Simulation summary

* hexagonal AlWMo2Co12 [P-6m2]: PET-OMat-S (machine-learned potential) atomic volume 11 Å^3/atom
* monoclinic Cu2ZnGa2S5 [Cm], -1.2% equibiaxial strain in (010): r2SCAN meta-GGA atomic volume 19 Å^3/atom
* ZnTiP2O8 [C2/m]: MACE-MPA-0 (machine-learned potential) atomic volume 13 Å^3/atom
* tetragonal Al4GaN4As [I-4m2]: PET-MAD-S 1.6 (machine-learned potential) atomic volume 12 Å^3/atom
* C4H20B4Cl2N2O6 [P-1]: r2SCAN+D3(BJ) atomic volume 9 Å^3/atom
* orthorhombic ScAgHfS4 [Imma], -2% [010] uniaxial strain: HSE06 hybrid DFT atomic volume 22 Å^3/atom
* monoclinic Pt2AgNiSi4 [Pm]: DFT (PBEsol) atomic volume 15 Å^3/atom
* hexagonal PtMo2Se2Te4 [P-6m2], +2% equibiaxial strain in (0001): r2SCAN+rVV10 atomic volume 26 Å^3/atom
* rhombohedral Sc3Ag3ReSe8 [R-3m]: DFT (PBEsol) atomic volume 22 Å^3/atom
* monoclinic AgCuS2 [P21/c]: DFT (PBEsol) atomic volume 17 Å^3/atom
* tetragonal FeRh3Al2 [P4/mmm], -1.6% equibiaxial strain in (001): DFT-LDA atomic volume 13 Å^3/atom
* rhombohedral PbOsF6 [R-3]: HISS atomic volume 14 Å^3/atom
* tetragonal LaCoGeN [P4/nmm]: PET-OMat-S (machine-learned potential) atomic volume 16 Å^3/atom
* InB3AsSb3 [Amm2]: TM atomic volume 20 Å^3/atom
* orthorhombic GeSiO4 [Cmmm]: SevenNet-l3i5 (machine-learned potential) atomic volume 9 Å^3/atom
* triclinic Cu4Al5 [P-1]: MACE-MPA-0 (machine-learned potential) atomic volume 14 Å^3/atom
* monoclinic HgInSb [C2/m]: DFT (PBEsol) atomic volume 26 Å^3/atom
* orthorhombic In2Se [Fmm2], at 6 gigapascals: DFT-LDA atomic volume 22 Å^3/atom
* cubic ScB12, at 3 gigapascals: r2SCAN meta-GGA atomic volume 8 Å^3/atom [measured: ScB12 (Fm-3m) at ambient pressure: volume = 7.80 Å³/atom (diffraction)]
* rhombohedral Rb4PtAs2 [R-3m], at 1.5 gigapascals: DFT-LDA atomic volume 34 Å^3/atom
* tetragonal Li8Cu [I4/mmm]: DFT (PBEsol) atomic volume 17 Å^3/atom
* rhombohedral CaTl2Se2O8 [R-3m]: MS0 atomic volume 16 Å^3/atom
* Nb2Co4AlGa [P4/mmm], P4/mmm order with 33% unlike pairs: DFT (PBEsol) atomic volume 12 Å^3/atom
* hexagonal Co3Ni [P-6m2], +1% equibiaxial strain in (0001): MEAM (force field) atomic volume 11 Å^3/atom
* orthorhombic Mn2Pd3Ni3 [Pmmm]: DFT (PBEsol) atomic volume 13 Å^3/atom
* monoclinic Ga4AlSb5 [Cm], -0.75% [0001] uniaxial strain: r2SCAN meta-GGA atomic volume 29 Å^3/atom
* monoclinic C2HgN2Se2 [C2/m], at 2 gigapascals: HSE06+D3 atomic volume 20 Å^3/atom
* tetragonal Ta4CO2N [P4/mmm]: r2SCAN meta-GGA atomic volume 12 Å^3/atom
* monoclinic H4NiO2F2 [C2/m]: BEEF-vdW atomic volume 9 Å^3/atom
* monoclinic C6H22N2O6P2 [P21/c]: r2SCAN+D3(BJ) atomic volume 8 Å^3/atom [measured: volume = 8.55 Å³/atom (183 K, diffraction)]
* monoclinic V3Ni2 [C2/c]: r2SCAN meta-GGA atomic volume 12 Å^3/atom
* rhombohedral Hf2ZrN2 [R3m], at 2.5 gigapascals: r2SCAN meta-GGA atomic volume 14 Å^3/atom